{"compound": "Y24FeSi7", "space_group": "Pm", "method": "r2SCAN meta-GGA", "maximum atomic magnetic moment μ_max [Bohr magnetons]": 2.40, "magnetization [T]": 0.11, "abs(P(EF)) [%]": 11}
{"compound": "Ni2AlO4", "space_group": "Fd-3m", "method": "r2SCAN meta-GGA", "remark": "the magnetic order is undecided", "maximum atomic magnetic moment μ_max [Bohr magnetons]": 1.34, "magnetization [T]": 0.53, "abs(P(EF)) [%]": 100, "FM stabilisation energy against the most favourable competing order [meV per magnetic atom]": 3}
{"compound": "Fe2Co3Ga", "space_group": "P-3m1", "method": "r2SCAN meta-GGA", "maximum atomic magnetic moment μ_max [Bohr magnetons]": 3.00, "magnetization [T]": 1.70, "abs(P(EF)) [%]": 65, "FM stabilisation energy against the most favourable competing order [meV per magnetic atom]": 116.3}
{"compound": "K3Mn2HfO6", "space_group": "C2", "method": "r2SCAN+U", "remark": "the magnetic order is undecided", "maximum atomic magnetic moment μ_max [Bohr magnetons]": 4.25, "magnetization [T]": 0.64, "FM stabilisation energy against the most favourable competing order [meV per magnetic atom]": 0.0}
{"compound": "CuMg4O5", "space_group": "C2/m", "method": "r2SCAN+U", "maximum atomic magnetic moment μ_max [Bohr magnetons]": 0.70, "magnetization [T]": 0.00, "FM stabilisation energy against the most favourable competing order [meV per magnetic atom]": -3}
{"compound": "Sr2GeVO6", "space_group": "I4/mmm", "method": "r2SCANh", "maximum atomic magnetic moment μ_max [Bohr magnetons]": 0.77, "magnetization [T]": 0.00, "FM stabilisation energy against the most favourable competing order [meV per magnetic atom]": -6}
{"compound": "BaCo2Ge2", "space_group": "I4/mmm", "method": "r2SCAN meta-GGA", "maximum atomic magnetic moment μ_max [Bohr magnetons]": 1.32, "magnetization [T]": 0.00, "abs(P(EF)) [%]": 0.00, "FM stabilisation energy against the most favourable competing order [meV per magnetic atom]": -30}
{"compound": "CoNi3Pt2", "space_group": "P-1", "method": "r2SCAN meta-GGA", "maximum atomic magnetic moment μ_max [Bohr magnetons]": 2.13, "magnetization [T]": 0.79, "abs(P(EF)) [%]": 60, "FM stabilisation energy against the most favourable competing order [meV per magnetic atom]": 37}
{"compound": "Mn2O3", "space_group": "Pbcn", "method": "r2SCAN meta-GGA", "maximum atomic magnetic moment μ_max [Bohr magnetons]": 3.20, "magnetization [T]": 0.00, "FM stabilisation energy against the most favourable competing order [meV per magnetic atom]": -47, "observed": "Mn2O3 (Pbca): ordered moment = 4.2 μB (for Mn, 2 K, neutron powder diffraction)"}
{"compound": "AgTa2F12", "space_group": "P-1", "method": "r2SCAN+D4", "remark": "the magnetic order is undecided", "maximum atomic magnetic moment μ_max [Bohr magnetons]": 0.62, "magnetization [T]": 0.05, "FM stabilisation energy against the most favourable competing order [meV per magnetic atom]": 0.0}
{"compound": "Gd5IrSb4", "space_group": "I4/m", "method": "r2SCAN+rVV10", "remark": "the magnetic order is undecided", "maximum atomic magnetic moment μ_max [Bohr magnetons]": 7.04, "magnetization [T]": 0.28, "FM stabilisation energy against the most favourable competing order [meV per magnetic atom]": -5}
{"compound": "GdAlO3", "space_group": "Ia-3", "method": "r2SCAN meta-GGA", "remark": "the magnetic order is undecided", "maximum atomic magnetic moment μ_max [Bohr magnetons]": 6.88, "magnetization [T]": 0.68, "FM stabilisation energy against the most favourable competing order [meV per magnetic atom]": -3, "observed": "GdAlO3 (Pnma): ordered moment = 6.1 μB (for Gd, below 0.83 of the Néel temperature, neutron diffraction)"}
{"compound": "Ca7Cu16NiO32", "space_group": "P2", "method": "r2SCAN+U", "remark": "the magnetic order is undecided", "maximum atomic magnetic moment μ_max [Bohr magnetons]": 1.69, "magnetization [T]": 0.04, "FM stabilisation energy against the most favourable competing order [meV per magnetic atom]": -1}
{"compound": "Ti7Pd11In2", "space_group": "P4/mmm", "method": "r2SCAN meta-GGA", "maximum atomic magnetic moment μ_max [Bohr magnetons]": 1.01, "magnetization [T]": 0.00, "abs(P(EF)) [%]": 0.00, "FM stabilisation energy against the most favourable competing order [meV per magnetic atom]": -68}
{"compound": "Sc6TaTe7I7", "space_group": "R32", "method": "r2SCAN+D4", "remark": "the magnetic order is undecided", "maximum atomic magnetic moment μ_max [Bohr magnetons]": 1.10, "magnetization [T]": 0.03, "FM stabilisation energy against the most favourable competing order [meV per magnetic atom]": 0.0}
{"compound": "YCoAl", "space_group": "Pnma", "method": "r2SCAN meta-GGA", "maximum atomic magnetic moment μ_max [Bohr magnetons]": 1.33, "magnetization [T]": 0.00, "abs(P(EF)) [%]": 0.00, "FM stabilisation energy against the most favourable competing order [meV per magnetic atom]": -85}
{"compound": "MnPt2Cu", "space_group": "P4/mmm", "method": "r2SCAN meta-GGA", "maximum atomic magnetic moment μ_max [Bohr magnetons]": 4.03, "magnetization [T]": 0.00, "abs(P(EF)) [%]": 0.00, "FM stabilisation energy against the most favourable competing order [meV per magnetic atom]": -32}
{"compound": "Ba11Ir4O24", "space_group": "I4_1/a", "method": "r2SCAN meta-GGA", "remark": "the magnetic order is undecided", "maximum atomic magnetic moment μ_max [Bohr magnetons]": 1.13, "magnetization [T]": 0.04, "FM stabilisation energy against the most favourable competing order [meV per magnetic atom]": -12}
{"compound": "V8MnAl", "space_group": "P4/m", "method": "r2SCAN meta-GGA", "remark": "the magnetic order is undecided", "maximum atomic magnetic moment μ_max [Bohr magnetons]": 2.58, "magnetization [T]": 0.21, "abs(P(EF)) [%]": 0.00, "FM stabilisation energy against the most favourable competing order [meV per magnetic atom]": -7}
{"compound": "CoZr7Br6", "space_group": "R-3", "method": "r2SCAN meta-GGA", "maximum atomic magnetic moment μ_max [Bohr magnetons]": 1.47, "magnetization [T]": 0.00, "FM stabilisation energy against the most favourable competing order [meV per magnetic atom]": -28}
{"compound": "Pr7O8Te2", "space_group": "I4mm", "method": "r2SCAN+D4", "remark": "4f moments left out; the magnetic order is undecided", "maximum atomic magnetic moment μ_max [Bohr magnetons]": 0.05, "magnetization [T]": 0.02, "abs(P(EF)) [%]": 26}
{"compound": "AlTa9Se19", "space_group": "Cm", "method": "r2SCAN+D4", "remark": "the magnetic order is undecided", "maximum atomic magnetic moment μ_max [Bohr magnetons]": 0.29, "magnetization [T]": 0.00, "abs(P(EF)) [%]": 0.00, "FM stabilisation energy against the most favourable competing order [meV per magnetic atom]": -4}
{"compound": "Cu2Fe2Mo3O12", "space_group": "Pbcn", "method": "r2SCAN+U", "maximum atomic magnetic moment μ_max [Bohr magnetons]": 3.42, "magnetization [T]": 0.00, "FM stabilisation energy against the most favourable competing order [meV per magnetic atom]": -2}
{"compound": "KO2", "space_group": "Immm", "method": "r2SCAN meta-GGA", "remark": "the magnetic order is undecided", "maximum atomic magnetic moment μ_max [Bohr magnetons]": 0.32, "magnetization [T]": 0.23, "FM stabilisation energy against the most favourable competing order [meV per magnetic atom]": 3}